Ca2 Ge1 O10 Si2 Sn1 (space group P$\bar{1}$)
functional: r2SCAN
modulus of rigidity (G): 69 GPa
Young's modulus (Y): 177 GPa

Ag2 Cd1 Se1 Si1 Te3 (space group Cm)
functional: r2SCAN+rVV10
cell volume per atom: 29 Å³ per atom

Nb3 Re1 Zr2 (space group R$\bar{3}$m), (02$\bar{2}$1) surface plane
functional: r2SCAN
work function φ: 3.9 eV

O40 Ru1 Sn3 Ti16 (space group P1)
functional: r2SCAN
modulus of rigidity (G): 102 GPa
Young's modulus (Y): 262 GPa

Ba1 Ge1 Li2 Te4 (space group I$\bar{4}$2m), (110) surface plane
functional: r2SCAN
specific surface energy: 0.3 J m-2

As2 Ba2 Cd1 (space group Cmc2$_1$), (010) surface plane
functional: r2SCAN+rVV10
specific surface energy: 0.8 J m-2

Co4 La1 Th1 (space group Pmmm)
functional: r2SCAN
maximum on-site magnetic moment: 1.71 μ_B
volume magnetization μ$_{0M}$: 0.00 T
magnitude of the spin polarisation P at the Fermi energy: 0.00 %
min(E$_{non}$-FM) − E$_{FM}$: -37 meV per magnetic atom

Al1 As1 Ga2 Se3 (space group Cm), (010) surface plane
functional: HSE06, as a correction to r2SCAN+rVV10
ionization energy (HSE06): 5.86 eV
electron affinity χ of the lowest-energy surface calculated with HSE06: 4.25 eV

Ag7 Nb4 O24 Rb1 Ta4 (space group I4mm), (101) surface plane
functional: r2SCAN
remark: perhaps lowered by a distortion
specific surface energy: 1.2 J m-2

BiNbO$_4$ (bismuth niobate) (space group Pnna)
functional: r2SCAN
high-frequency dielectric constant ε$_∞$ (r2SCAN): 5.54

Ba24 Cr7 O48 Te1 (space group Cm)
functional: r2SCAN
modulus of rigidity (G): 15 GPa
Young's modulus (Y): 41 GPa

Sr2RuNbO6 (space group I4/m), (121) surface
functional: r2SCAN
specific surface energy: 1.4 J m-2

Mg1 Na1 Sb1 (space group P4/nmm)
functional: r2SCAN
cell volume per atom: 27 Å³ per atom
experiment: volume = 27.57 Å³/atom (diffraction)

USbSe4 (space group P21/m)
functional: r2SCAN+rVV10
theoretical density: 7.12 g/cm³
E$_{compound}$ − E$_{competing}$ phases: 98 meV/atom
cohesive energy: 4.07 eV/atom
density of states at the Fermi energy: 0.44 per eV per atom

B2 Ir5 Sc2 Si1 (space group P4/mbm), (110) surface plane
functional: r2SCAN
specific surface energy: 2.2 J m-2

Na6 Se7 Sn2 (space group C2/c)
functional: r2SCAN+rVV10
theoretical density: 3.75 g/cm³
E$_{compound}$ − E$_{competing}$ phases: 17 meV/atom
cohesive energy: 3.19 eV/atom
experiment: Na6 Se7 Sn2 (monoclinic): density = 3.71 g/cm³ (single crystal, experimental density)

Cu1 K1 Te1 (space group P6$_3$/mmc)
functional: r2SCAN
bulk modulus: 33 GPa

I6 Rb4 Sr1 (space group R$\bar{3}$c), (10$\bar{1}$0) surface plane
functional: r2SCAN+rVV10
specific surface energy: 0.2 J m-2

Hf2 Si4 Ti3 (space group P2$_1$/c), (102) surface plane
functional: r2SCAN
work function φ: 4.0 eV

Bi1 In1 Nb6 (space group Pm$\bar{3}$), (210) surface plane
functional: r2SCAN
work function φ: 4.0 eV

Hf1 Zn1 (space group Pnma)
functional: r2SCAN
theoretical density: 11.29 g/cm³
cohesive energy: 4.13 eV/atom
density of states at the Fermi energy: 0.464 per eV per atom

Ag1 Cu3 In4 Se8 (space group P1)
functional: HSE06
theoretical E$_g$: 0.8 eV

F1 K1 O10 Si4 Sr2 (space group P$\bar{1}$)
functional: an estimate of Ce³⁺'s light (PBEsol ΔSCF and a learned potential's force constants, scaled to measurement)
estimated E$_{em}$ (Ce³⁺, 5d→4f): 3.37 eV

Mo1 O6 Zr2 (space group P$\bar{1}$)
functional: HSE06
theoretical E$_g$: 1.9 eV

Hf2 Ni1 P1 (space group P2$_1$/m), (10$\bar{1}$) surface plane
functional: r2SCAN
r2SCAN-calculated energy of nondissociative adsorption of H$_2$: -0.56 eV

Bi1 Ga3 Nb12 O36 (space group Cm)
functional: r2SCANh
theoretical E$_g$: 3.6 eV

Be1 P2 Ti3 (space group Pnma), (013) surface plane
functional: r2SCAN+rVV10
work function φ: 4.2 eV

perovskite samarium chromite
functional: r2SCAN, with HSE06's ε∞
top of the phonon spectrum at Γ with the LO–TO correction applied: 721 cm⁻¹

Eu3 In1 (space group P6$_3$/mmc)
functional: r2SCAN+rVV10
modulus of rigidity (G): 16 GPa
Young's modulus (Y): 39 GPa

B4 Cr3 (space group Immm)
functional: PBEsol
weighted surface energy of the Wulff shape: 2.71 J m-2
Wulff area ratio A$_{hkl}$/A$_{total}$ for the dominant form: 70 %
particle flatness (Wulff model): 1.087
crystal elongation from the Wulff construction: 1.16
Wulff crystal sphericity: 0.89
ΔE$_f$ (5 nm particle): -0.337 eV/atom

Sn3As2Te2S4 (space group R-3m)
functional: r2SCAN+rVV10
magnetic moment per atom: 0.0 μB per atom

Ca2 Cu2 Zn15 (space group R$\bar{3}$m)
functional: PBEsol
modulus of rigidity (G): 42 GPa
Young's modulus (Y): 109 GPa